Simulation summary

When CdHgSSe in P3m1 is calculated with Stillinger-Weber (force field), the cell volume per atom is 26.4 Å³/atom.

We ran DFT (PBEsol) on BST 50/50 in No. 225 (+1.5% biaxial strain in the (001) plane, other dimensions held) and found that its average electron effective mass is 0.58 m_e.

When Sr₂ZrVO₆ in No. 123 (+4.5% biaxial strain in the (001) plane, other dimensions held) is calculated with DFT (PBEsol) (remark: doubtful: it includes the strain energy of another functional's geometry), the strain-induced change in total energy is 89.45 meV per atom.

We ran B3LYP on MgPb₂TeO₆ in No. 225 (+1.5% biaxial strain in the (001) plane) (remark: doubtful: the step to a band edge, which was taken from another method's bands, may not hold here) and found that its calculated bandgap is 4.31 eV.

We ran DFT (PBE) on ThCr2Si2-type SrPd₂Sb₂ in No. 139 and found that its ΔHf is -0.74 eV per atom.

When Y4As2S3 in P-6m2 is calculated with DFT (PBEsol), the mass density is 4.523 g/cc, the avg. NN distance rNN is 2.715 Å, the unit cell dimension a is 8.172 Å, the unit cell dimension c is 3.820 Å and the mean distance d_avg of the 4 nearest atoms from the S site is 2.644 Å.

When Li₂Ba₃Ni₂Sn₈ in No. 12 is calculated with DFT (PBE), the net spin moment is 0.00 Bohr magnetons per atom.

We ran DFT (PBEsol) on Ca₂SrTi₃O₉ in No. 38 (-3% uniaxial strain along [100]) and found that its unit cell dimension a is 3.735 Å, its lattice constant b is 16.57 Å, its unit cell dimension c is 5.573 Å, its mass density is 4.385 g/cc, its avg. NN distance rNN is 1.974 Å and its distance from calcium to the closest atom in its first coordination shell is 2.389 Å.

We ran mBJ on lithium indate in No. 92 and found that its calculated bandgap is 3.62 eV. Experimentally, LiInO2 (tetragonal, I41/amd) has a band gap of 4.0 eV (powder, UV-vis diffuse reflectance).

We ran hybrid DFT (HSE06) on In₂ScAlN₄ in No. 82 (on the lattice of In2GaAlN4) and found that its calculated bandgap is 3.04 eV.

We ran DFT (PBE) on ditantalum pentoxide in No. 59 (-0.5% biaxial strain in the (001) plane) and found that its largest O–ligand distance in the first coordination shell is 2.210 Å and its lattice strain Δd/d0 of the (001) planes is 0.284 %.

We ran PW91 on cubic Laves phase yttrium dialuminide (+1% biaxial strain in the (001) plane, other dimensions held) and found that its electronic DOS in a window of about ±0.2 eV centered on the Fermi energy is 0.590 states/eV per atom, its strain-induced change in total energy is 2.460 meV per atom and its average in-plane stress (σxx + σyy)/2 (tensile > 0) is 1.941 GPa.

When CsKFe4As4 in Cmmm (-1.5% uniaxial strain along [100]) is calculated with DFT (PBE), the cell volume per atom is 21.1 Å³/atom.

We ran MACE-MPA-0 (machine-learned potential) on LiHg₂Si₂ in No. 127 (remark: without LO-TO splitting) and found that its maximum zone-center phonon frequency (no LO-TO splitting) is 314 cm^-1.

When ordered Si₀.₇₅Sn₀.₂₅ in No. 225 is calculated with DFT (PBEsol), the cell volume per atom is 17.6 Å³/atom.

We ran WC on SrCdF₄ in No. 123 and found that its average electron effective mass is 0.49 m_e.

When a sheet of MoSeTe is calculated with GLLB-SC, the harmonic average of the effective mass of holes over crystal directions is 0.640 m_e.

We ran EAM (force field) on MgPd in No. 221 (on the lattice of MgAu) (remark: without LO-TO splitting) and found that its maximum zone-center phonon frequency (no LO-TO splitting) is 247 cm^-1.

We ran PET-OMAD-S (machine-learned potential) on fluorite-type nickel disilicide (+2% uniaxial strain along [111]) and found that its cell volume per atom is 13.2 Å³/atom. As measured, unstrained NiSi2 (Fm-3m) has a volume of 13.17 Å³/atom (diffraction).

When Si₄Ge₃C in No. 215 (-0.5% uniaxial strain along [111]) is calculated with DFT (PBEsol) (remark: doubtful: it includes the strain energy of another functional's geometry), the strain-induced change in total energy is -0.256 meV per atom.

When ilmenite-type cadmium metatitanate is calculated with DFT-LDA, the calculated minimum direct band gap is 3.044 eV. Measurements on CdTiO3 (R-3) find a band gap of 4.0 eV (film, 151.04 nm, UV-Vis transmission).

We ran PW91 on Ti₃Pt₃GeSi₂ in No. 174 and found that its cell volume per atom is 15.5 Å³/atom.

When barium calcium tungsten oxide in No. 87 (-1.5% biaxial strain in the (110) plane) is calculated with vdW-DF (remark: doubtful), the harmonic average of the effective mass of holes over crystal directions is 2.259 m_e.

When a sheet of BiSbSeTe2 (+3% uniaxial strain in its plane, at right angles to a shortest lattice vector) is calculated with DFT (r2SCAN), the harmonic average of the effective mass of holes over crystal directions is 0.446 m_e, the strain-induced change in total energy is 5.556 meV per atom and the σ2D (uniaxial, tensile positive) is 1.892 N/m.

When InGaO₃ in No. 161 is calculated with HSE06@PBE, the calculated bandgap is 3.30 eV. Measurements on InGaO3 (β-Ga2O3 type, C2/m) find a band gap of 3.3 eV (approximate).

We ran GFN1-xTB (tight binding) on NbWS₃Se in No. 12 (+0.75% biaxial strain in the (100) plane) (remark: doubtful: the cells may differ in a second way, such as a distortion that only some of them made, so their differences needn't come from the stated change) and found that its electronic DOS in a window of about ±0.4 eV centered on the Fermi energy is 0.554 states/eV per atom and its strain-induced change in total energy is 0.577 meV per atom.

We ran DFT (PBE) on Rb₂Cs₂PCl in No. 166 and found that its ΔHf is -0.77 eV per atom.

When HfPtS₂Se₂ in No. 10 (+1.12% shear strain between [001] and [010]) is calculated with GW (G0W0@PBE), the calculated bandgap is 1.18 eV.

When ZrNbNi₂ in No. 6 is calculated with DFT (PBEsol), the electronic DOS in a window of about ±0.2 eV centered on the Fermi energy is 1.100 states/eV per atom and the mean magnitude of the group velocity on the Fermi surface is 1.890 10⁵ m/s.

When HfSiC₂ in No. 160 is calculated with DFT (PBEsol) (remark: doubtful), the average electron effective mass is 0.43 m_e.

We ran DFT (PBEsol) on Ag₃LiS₂ in No. 72 and found that its unit cell dimension a is 6.796 Å, its lattice constant b is 11.83 Å, its unit cell dimension c is 6.184 Å, its mass density is 5.273 g/cc, its avg. NN distance rNN is 2.354 Å and its distance from lithium to the closest atom in its first coordination shell is 2.419 Å.

We ran PBE+D3(BJ) on ScB₇N₈ in No. 44 and found that its cell volume per atom is 9.6 Å³/atom.